DFT results

* Cs2GeI6Sn (space group P4/m, no. 83): HSE06@PBE computed smallest direct gap 0.659 eV [expt.: Cs2GeI6Sn (alloy, R3m): band gap = 1.5 eV (film, optical absorption)]
* B8 baria, biaxially strained by +0.5% in the (0001) plane: GW (G₀W₀@PBEsol) computed smallest direct gap 3.737 eV [expt.: unstrained BaO (NaCl type, Fm-3m): smallest direct gap = 3.98 eV (single crystal, 2 K, direct gap at X point)]